Crystal & Symmetry & Case & Method & Remark & Result & observed \\
\hline
InB3Sb4 & R3m, no. 160 & - & PET-OMAD-S (machine-learned potential) & - & lowest optical phonon at the zone centre (negative if imaginary) 32.51 cm⁻¹ & - \\
wurtzite MgO & P63mc, no. 186 & ε = +2.4% along [0001], all other strain components zero & GW (G0W0 from PBE) & - & calculated band gap 5.60 eV & unstrained MgO (magnesia, Fm-3m): band gap = 7.8 eV \\
TaNbAl6 & C2/m, no. 12 & under biaxial strain of +2.4% in the (001) plane & PET-MAD-S 1.6 (machine-learned potential) & - & volume 16.2 Å³ per atom & - \\
MgZn3S4 & Pm, no. 6 & ε_[010] = +1.2%, uniaxial & HSE06@PBE & - & calculated band gap 3.55 eV & Zn0.75Mg0.25S (alloy, P63mc): band gap = 3.95 eV (film, 300 K, optical transmission) \\
LaScB2Te6 & R-3, no. 148 & - & DFT-PBEsol & - & hole mass (harmonic mean over directions) 0.346 m_e & - \\
rhombohedral LaGaO3 & - & ε = +1.5% along [0001], all other strain components zero & DFT (LDA) & - & electron effective mass 0.46 electron masses & - \\
Au2BrI & Amm2 & +2% biaxial strain in the (010) plane, other dimensions held & PBE+D3 & - & density of states at the Fermi level 0.091 states/eV per atom & - \\
RuCo & R-3m, no. 166 & - & optB86b-vdW & doubtful: it includes the strain energy of another functional's geometry & formation energy 0.19 eV per atom & - \\
MnNiB2P2 & Pm, no. 6 & - & DFT-PBEsol & - & volume 10.6 Å³ per atom & - \\
Pb2SnNb3O9 & P4/mmm & +4.5% shear strain between [001] and [100] & WC & - & calculated band gap 0.00 eV & - \\
GaAlN2 & R3m, no. 160 & - & PET-OMAD-S+D3(BJ) (machine-learned potential) & without LO-TO splitting & highest zone-center phonon 716 cm⁻¹ & - \\
HfZrS4 & P-3m1, no. 164 & - & PBE+D3(BJ) & - & lattice constant a 3.615 Å; lattice constant c 22.95 Å; density 5.088 g/cm³; mean distance to the nearest neighbour 2.546 Å & - \\
W5Co3Pt2 & P4/mmm, no. 123 & - & MACE-MPA-0 (machine-learned potential) & without LO-TO splitting & highest zone-center phonon 207 cm⁻¹ & - \\
HfTa3Si3Ge & Pm, no. 6 & - & MACE-MPA-0 (machine-learned potential) & without LO-TO splitting & highest zone-center phonon 427 cm⁻¹ & - \\
CdIn2Te4 & C2, no. 5 & - & DFT (r2SCAN) & - & lattice constant a 9.006 Å; lattice constant b 12.56 Å; lattice constant c 6.368 Å; density 5.557 g/cm³; mean distance to the nearest neighbour 2.822 Å & CdIn2Te4 (defect chalcopyrite, I-4): density = 5.9 g/cm³ \\
Cs3Rb5O4 & Cm & Cm order with 58% unlike pairs & DFT-PBEsol & - & formation energy -1.02 eV per atom & - \\